{"formula": "cubic barium titanate", "sg": "No. 221", "xc": "r2SCAN meta-GGA", "calculated band gap [eV]": 2.17, "observed": "band gap = 3.41 eV (thermal gap from high-temperature equilibrium conductivity (above 600 C), conductivity minimum vs PO2)"}
{"formula": "GeSSe", "sg": "No. 11", "xc": "optB88-vdW", "energy of formation [eV/atom]": -0.22}
{"formula": "α-MoB2", "sg": "P6/mmm", "xc": "PET-OMat-S (machine-learned potential)", "volume [Å³/atom]": 8.8, "observed": "volume = 8.14 Å³/atom (diffraction)"}
{"formula": "CdCl2-type CdBr2", "sg": "R-3m", "xc": "SevenNet-0+D3(BJ) (machine-learned potential)", "volume [Å³/atom]": 29.2}
{"formula": "ordered W₀.₅Mo₀.₅O₃", "sg": "No. 99", "xc": "DFT (PBEsol)", "volume [Å³/atom]": 13.9}
{"formula": "Al₆PAs₅", "sg": "No. 6", "case": "-4.5% biaxial strain in the (001) plane", "xc": "r2SCAN meta-GGA", "hole mass (harmonic mean over directions) [m_e]": 0.297, "energy relative to the unstrained cell [meV/atom]": 54.94, "mean in-plane stress, positive in tension [GPa]": -9.229}
{"formula": "Al5P3As2", "sg": "I-4m2", "xc": "DFT (PBEsol)", "hole mass (harmonic mean over directions) [m_e]": 0.321, "shear modulus (Hill average) [GPa]": 43.15, "Young's modulus (Hill average) [GPa]": 109.9, "elastic constant C11 [GPa]": 147.4, "elastic constant C12 [GPa]": 34.44}
{"formula": "TaAlK₄Cl₁₂", "sg": "No. 166", "xc": "DFT (PBEsol)", "volume [Å³/atom]": 26.9}
{"formula": "Cd₃PAs", "sg": "No. 25", "case": "on the lattice of Cd3PSb", "xc": "DFT (PBEsol)", "mean distance to the nearest neighbour [Å]": 2.739, "mean distance from the As site to its 6 nearest neighbours [Å]": 2.815}
{"formula": "V₂Cu₃Sb₄", "sg": "No. 194", "xc": "RPBE", "density of states within about 0.4 eV of the Fermi level [states/eV per atom]": 0.497}
{"formula": "germanium monosulfide", "case": "two-dimensional (2D) nanosheet", "xc": "PBE+SOC", "calculated smallest direct gap [eV]": 1.393}
{"formula": "ZrTiVSi3", "sg": "Amm2", "case": "+2.25% shear strain between [001] and [010]", "xc": "AM05", "calculated band gap [eV]": 0.00}